Calculated properties

Task: estimate the HISS result for a P substitutional on Se (site 5 of 5) in Pt2Ta2Se5Te3 [#156] (1 in every 20 substituted).
Answer: density of states within about 0.4 eV of the Fermi level 0.292 states/eV per atom

Task: estimate the DFT (PBEsol) result for PbTe [Cmcm].
Answer: lattice constant a 4.467 Å, lattice constant b 7.712 Å and lattice constant c 7.831 Å

Q: What does hybrid DFT (HSE06) give for Ba2H3I [#164]?
A: The lattice constant a is 4.499 Å, the lattice constant c is 8.091 Å, the density is 4.738 g/cm³, the mean distance to the nearest neighbour is 2.827 Å and the shortest distance between two atoms is 2.618 Å.
When it is measured, a = 4.519 Å (single crystal, single-crystal X-ray diffraction).

Q: What does DFT (PBEsol) give for the (100) surface of TaMo3CN [Imm2] (6.4 Å film)?
A: The surface energy is 2.34 J/m2.

Q: What does r2SCAN+rVV10 give for a Se substitutional on As in AlNa3As2 [#72] (1 in every 16 substituted) (remark: doubtful: it includes the strain energy of another functional's geometry)?
A: The substitution energy is -0.09 eV.

Q: What does r2SCAN+SOC give for a Pb substitutional on P (next to 2 P) in HgP2 [#96] (1 in every 32 substituted) (remark: doubtful: it includes the strain energy of another functional's geometry)?
A: The substitution energy is 1.41 eV.

Task: estimate the DFT (PBEsol) result for a (10-11)-oriented surface of Fe6MnGe6 [#191] (11.3-Å-thick slab).
Answer: surface energy 1.67 J/m2

Q: What does hybrid DFT (HSE06) give for a neutral Mn vacancy in CeCr4Mn3O12 [Im-3] (40-atom cell) (remark: not the ground state)?
A: The density of states within about 0.4 eV of the Fermi level is 0.072 states/eV per atom, the spin polarisation near the Fermi level is 99.64 %, the net spin moment of the cell is 43 μB and the largest spin moment on one atom is 3.430 μB.